Simulation summary

r²SCAN predicts that BeMgP4Si2 [I-4] has a bulk elastic modulus of 88 GPa.

r²SCAN gives La4PtSn3 [Pmm2] a density of states at the Fermi level with spin-orbit coupling of 0.65 per eV per atom.

r²SCAN predicts that CrSi [P4/nmm] has an absorption cross section per particle volume (C_abs/V) for a small sphere immersed in water, 400 to 700 nm of 11 μm²/μm³ and an absorption cross section per particle volume (C_abs/V) for a small sphere immersed in water, 700 to 1350 nm of 4.1 μm²/μm³.

r²SCAN gives Ba2Ge3NiPt4 [P-4m2] a ⟨q_Bader⟩(Ba) of 1.30 e, a ⟨q_Bader⟩(Ni) of 0.19 e, a ⟨q_Bader⟩(Pt) of -0.93 e and a ⟨q_Bader⟩(Ge) of 0.31 e.

r2SCAN+rVV10 predicts that C14H18N4O2 [P-1] has a n(N 2p) per atom summed over filled states of 3.0 and a nitrogen 2p band centre (filled states only, valence band top at zero) of -5.19 eV.

r²SCAN gives La2Pt3InSi4 [P-4m2] a Pt–Si nearest-neighbor distance of 2.42 Å, an In–Si nearest-neighbor distance of 2.65 Å and a La–Si nearest-neighbor distance of 3.25 Å.

r²SCAN gives AgCr2O8Y [I-4m2] an electron effective mass in the ab plane of 1.6 m0 and a c-axis electron effective mass of 1.8 m0.

r²SCAN predicts that CaCuGa4 [Cmcm] has a Cu–Ga nearest-neighbor distance of 2.42 Å, a distance between nearest gallium atoms of 2.64 Å and a Ca–Ga nearest-neighbor distance of 2.91 Å.

r2SCAN shifted to the HSE06 gap gives O9P2Te2 [Cc] a n∞ of 1.90, a high-frequency dielectric constant of 3.63, an index of refraction at 589 nm of 1.94, an optical anisotropy Δn in the long-wavelength limit of 0.076, a refractive-index anisotropy at 589 nm of 0.084 and an Abbe number of 33. Measurements on it find a size of the birefringence of 0.1061 (at 1013.98 nm, from measured refractive indices).

r2SCAN+rVV10 predicts that K4AgU3S8 [R-3m] has a density of states at the Fermi level with spin-orbit coupling of 0.27 per eV per atom.

r²SCAN predicts that HfLa2P4Sc [P2/m] has a real dielectric function ε1(633 nm) of 11 and an imaginary part of the relative permittivity at 633 nm of 9.1.

r2SCAN+rVV10 shifted to the HSE06 gap gives C7H6ClNS [P-1] a n∞ of 1.94, a high-frequency dielectric constant of 3.75, an index of refraction at 589 nm of 2.03, an optical anisotropy Δn in the long-wavelength limit of 0.493, a refractive-index anisotropy at 589 nm of 0.596 and an Abbe number of 12.

r²SCAN predicts that AlNb2Sb3 [P-4m2] has a D(EF) of 0.19 per eV per atom.

r²SCAN predicts that Ag2CuPd3 [Cmmm] has an absorptive part ε2 of the interband dielectric function averaged from 800 to 2500 nm of 17.

r²SCAN gives AuBa2Sn [P21/m] a real dielectric function ε1(633 nm) of 1.7 and an imaginary part of the relative permittivity at 633 nm of 10.

r²SCAN predicts that MoNb2W3 [Cmmm] has an ε2^inter(0.5 eV) of 30, an ε2^inter(0.75 eV) of 31, an ε2^inter(1 eV) of 29, an ε2^inter(1.25 eV) of 32, an ε2^inter(1.5 eV) of 30 and an ε2^inter(2 eV) of 22.